Calculated properties

Crystal & Space group & System & measured & Theory & Remark & Result \\
\hline
HfZr4C2N3 & Cm, #8 & - & - & DFT (PBE) & - & unit cell dimension a 10.87 Å; cell parameter along the b axis 3.275 Å; lattice parameter c 8.027 Å \\
W2Cr5 & C2/m & (110) surface, 8.0 Å film & - & SevenNet-0 (machine-learned potential) & - & surface energy per unit area 3.33 J m⁻² \\
Y3InP2N2 & P4/mmm, #123 & - & - & SevenNet-0 (machine-learned potential) & - & E_form -0.96 eV atom⁻¹ \\
CrFeTe2 & P-3m1, #164 & - & - & SevenNet-l3i5 (machine-learned potential) & - & frequency of the lowest Γ-point optical mode (negative values denote imaginary frequencies) 98.67 1/cm \\
GaAlNP & Pmm2 & under -0.5% of biaxial strain in the (001) plane ({001} on the underlying tetragonal axes) & - & DFT (PBE) & doubtful & D(E) averaged from about 0.4 eV below to about 0.4 eV above EF 0.049 states/eV per atom \\
indium(I) iodide (InI) & Cmcm, #63 & (010)-oriented surface, 18.6 Å film & - & DFT (PBEsol) & - & electron affinity (EA) 3.39 eV \\
titanium monosilicide (TiSi) & Cmmm, #65 & substitutional Sc on the Ti site, 1 in 16 & - & DFT-LDA & doubtful: it includes the strain energy of another functional's geometry & substitution energy 0.21 eV \\
Re3Ni & - & (0001)-oriented slab, about 9 Å thick, with Co for the outermost Ni & - & DFT (PBE) & - & magnetic moment per atom 0.07 μB/atom \\
(010)-oriented ordered In0.75Ga0.25N surface & Cm, #8 & 8.7 Å film & - & DFT (PBE) & - & surface energy per unit area 1.23 J m⁻² \\
L10 silver antimony telluride & - & - & volume = 27.91 Å³/atom (293 K, diffraction) & r2SCAN meta-GGA & - & mean atomic volume 28.2 Å3/atom \\
TiNbGeSi3 & C2 & - & - & DFT (PBEsol) & - & mean atomic volume 14.5 Å3/atom \\
TaNbC & P3m1, #156 & - & - & DFT (PBEsol) & - & D(E) averaged from about 0.4 eV below to about 0.4 eV above EF 0.374 states/eV per atom \\
Ba3TiMoO8 & R3m, #160 & neutral Ba vacancy (10-fold site), 26-atom cell & - & DFT (PBEsol) & doubtful: the moment doesn't fit the electron count, so bands are partly filled on this k-mesh & net magnetic moment of the simulation cell (spin only) 0.796 Bohr magnetons; largest local magnetic moment (spin contribution) 0.210 Bohr magnetons \\
(11-20)-oriented CuPt-type In0.5Ga0.5As surface & - & 4.2 Å film & - & RPBE & - & VBM depth below vacuum 4.96 eV \\
ordered In0.75Ga0.25Sb0.5P0.5 & Cmm2, #35 & - & - & DFT (PBEsol) & doubtful & polycrystalline shear modulus in the Voigt-Reuss-Hill approximation 27.07 GPa; Hill Young's modulus EH 69.77 GPa; Poisson's ratio (Hill) 0.288; estimated Vickers hardness (empirical correlation) 4.088 GPa; speed of sound (longitudinal, polycrystalline) 4.151 km s⁻¹; transverse acoustic velocity vT in polycrystalline form 2.263 km s⁻¹ \\
ordered BeTe0.25Se0.75 & P-43m, #215 & - & - & PBE+D3(BJ) & - & electron effective mass m* 0.32 mₑ \\
manganese sulfide (MnS) & Fm-3m, #225 & (110)-oriented surface, 6.8 Å film & - & DFT-LDA & - & mean nearest-neighbor separation 2.300 Å; geometric slab thickness excluding atomic radii 5.002 Å; shortest interatomic distance 2.261 Å \\
TaSiC2 & P63mc, #186 & neutral C vacancy (next to 1 Si and 3 Ta), 32-atom cell & - & r2SCAN meta-GGA & - & D(E) averaged from about 0.4 eV below to about 0.4 eV above EF 0.307 states/eV per atom \\
ordered Zr0.5Ti0.5Si & Pmn21, #31 & - & - & AM05 & - & D(E) averaged from about 0.2 eV below to about 0.2 eV above EF 0.311 states/eV per atom \\
lead (Pb) & Fm-3m, #225 & - & bulk modulus = 43 GPa (300 K) & RPBE & - & bulk modulus B0 35 GPa \\
(110)-oriented ordered RbCl0.5I0.5 surface & P4/mmm, #123 & 11.7 Å film & - & r2SCAN meta-GGA & - & electron affinity (EA) 1.17 eV \\
(100)-oriented ThCr2Si2-type LaPd2As2 surface & - & 8.7 Å film & - & WC & - & D(E) averaged from about 0.2 eV below to about 0.2 eV above EF 0.522 states/eV per atom \\
HfTi2N3 & P-3m1 & - & - & DFT (PBE) & - & E_form -1.72 eV atom⁻¹ \\
S & Cmmm & - & - & DFT (PBE) & - & D(E) averaged from about 0.2 eV below to about 0.2 eV above EF 0.462 states/eV per atom; Fermi-surface average of vF 14.62 10⁵ m/s \\
(110)-oriented Na4H3F surface & P4/mmm, #123 & 12.0 Å film & - & DFT-LDA & doubtful: it includes the strain energy of another functional's geometry & surface energy per unit area 0.43 J m⁻² \\
HfTaNb4N6 & Amm2 & neutral Nb vacancy (site 1 of 4), 24-atom cell, from the pure elements & - & DFT (PBEsol) & - & formation energy 3.08 eV \\
Al2PBi & R3m & - & - & DFT (PBE) & - & unit cell dimension a 4.199 Å; lattice parameter c 20.78 Å; ρ 4.615 g/cm³; mean nearest-neighbor separation 2.490 Å; average distance between P and its 4 nearest neighbours 2.481 Å \\
(100)-oriented NaAlSi surface & P4/nmm, #129 & 10.2 Å film & - & RPBE+D3 & - & D(E) averaged from about 0.2 eV below to about 0.2 eV above EF 0.157 states/eV per atom \\
ordered KSn1.25Si1.75P3 & Pm, #6 & - & - & PET-OMAD-S (machine-learned potential) & - & polycrystalline shear modulus in the Voigt-Reuss-Hill approximation 16.61 GPa; Hill Young's modulus EH 38.86 GPa; ω_max(Γ) of the simulation cell 496.3 1/cm; ΔE_mix vs. Pnma KSn3P3 and Pnma KSi3P3 12.41 meV atom⁻¹; Poisson's ratio (Hill) 0.170; speed of sound (longitudinal, polycrystalline) 3.562 km s⁻¹ \\
15R-zinc sulfide & - & substitutional Se on the S site (site 4 of 5), 1 in 20 & undoped ZnS (phase not stated): band gap = 3.6 eV (bulk) & HSEsol & - & calculated maximum bandgap in the neighbourhood of the Fermi energy 3.163 eV; calculated gap between the highest occupied and lowest unoccupied levels 3.163 eV \\
hafnium silicate (HfSiO4) & Pmn21, #31 & - & - & HSE06@PBE & - & calculated min. direct gap 4.880 eV \\
Au & Fm-3m & (110) surface, 4.3 Å film & Au (Fm-3m): mean surface energy = 1.41 J/m² (at melting point, in vacuum, zero creep) & PBEsol+D3(BJ) & doubtful: it includes the strain energy of another functional's geometry & surface energy per unit area 2.00 J m⁻² \\